Task: estimate the HSE result for Ru₂CoPt₄Cu [P4/mmm] (-1.5% isotropic strain within the (001) plane).
Answer: net magnetization 0.95 μ_B/atom

Q: What does LDA give for Fe₄PtNi [P6/mmm] (-2% isotropic strain within the (0001) plane)?
A: The net magnetization is 1.23 μ_B/atom.

Q: What does GGA-PBEsol give for O3-lithium chromium oxide (magnetic moments reversed on every other (11-20) plane)?
A: The net magnetization is 0.00 μ_B/atom.

Task: estimate the r²SCAN result for SrReF6 [R-3m] (on the lattice of BaReF6).
Answer: net magnetization 0.38 μ_B/atom

Task: estimate the GGA-PBEsol result for Co₂Ni₉As [P4/mmm] (-0.8% isotropic strain within the (001) plane).
Answer: net magnetization 0.65 μ_B/atom

Q: What does r²SCAN give for NaLi₂MoO₄ [I-42m]?
A: The net magnetization is 0.12 μ_B/atom.

Q: What does GGA-PBEsol give for HMnOI [Cmc2₁]?
A: The net magnetization is 0.00 μ_B/atom.

Task: estimate the GGA-PBEsol result for Mn₃Fe₂Co₂ [Cm].
Answer: net magnetization 1.44 μ_B/atom

Task: estimate the GGA-PBEsol result for PdNi₆ [C2/m].
Answer: net magnetization 0.61 μ_B/atom

Task: estimate the r²SCAN result for Fe₃CoPtNi₅ [Pm].
Answer: net magnetization 1.45 μ_B/atom

Task: estimate the GGA-PBEsol result for Nb₂Co₇ [C2/m] (-1.6% isotropic strain within the (100) plane).
Answer: net magnetization 0.55 μ_B/atom

Q: What does GGA-PBEsol give for Heusler TiCo₂Sn [Fm-3m] (+1.5% isotropic strain within the (110) plane)?
A: The net magnetization is 0.50 μ_B/atom.
In experiments on unstrained TiCo2Sn (Fm-3m), the saturation moment per atom is 0.5 μB (low temperature compared to Tc, SQUID magnetometry).

Task: estimate the r²SCAN result for MnCo₃ [P6₃/mmc] (at the lattice parameters of WCo₃).
Answer: net magnetization 2.20 μ_B/atom
In experiments on unstrained Co0.75Mn0.25 (alloy, Fm-3m), the saturation moment per atom is 0.5 μB (magnetisation).

Q: What does LDA give for CrAl₃ [I4/mmm] (-2% [001] uniaxial strain) (remark: not the ground state)?
A: The net magnetization is 0.42 μ_B/atom.

Task: estimate the r²SCAN result for HfTiAu₂ [C2/m].
Answer: net magnetization 0.40 μ_B/atom

Task: estimate the HSE result for EuAgTeF [P4/nmm] (+3% [110] uniaxial strain).
Answer: net magnetization 1.75 μ_B/atom

Task: estimate the vdW-DF-C09 result for MgTi₃Cu₄ [R-3m].
Answer: net magnetization 0.23 μ_B/atom

Task: estimate the GGA-PBEsol result for Ti₃Ru [Fm-3m] (P = 7.5 GPa).
Answer: net magnetization 0.00 μ_B/atom

Q: What does HSE give for VNbTaO₆ [P4₂nm] (remark: not the ground state)?
A: The net magnetization is 0.33 μ_B/atom.

Q: What does r²SCAN+rVV10 give for RbMnBi [P4/nmm]?
A: The net magnetization is 0.00 μ_B/atom.

Task: estimate the HSE result for Sb₄MnSe₈ [R-3m] (+0.8% isotropic strain within the (0001) plane) (remark: doubtful: the run may have ended in a false, metastable or unconverged electronic or spin state).
Answer: net magnetization 0.32 μ_B/atom

Task: estimate the HSE result for MnCu₁₄Sn [P4/mmm].
Answer: net magnetization 0.29 μ_B/atom

Q: What does AM05 give for Ca₂CoOsO₆ [I4/m]?
A: The net magnetization is 0.39 μ_B/atom.
Measurements on Ca2CoOsO6 (P21/c) find a saturation moment per atom of 0.177 μB (powder, 5 K, SQUID hysteresis loop to 5 T).

Task: estimate the mTASK result for Mn₂RuC₆As₆ [P-31m] (remark: not the ground state).
Answer: net magnetization 0.00 μ_B/atom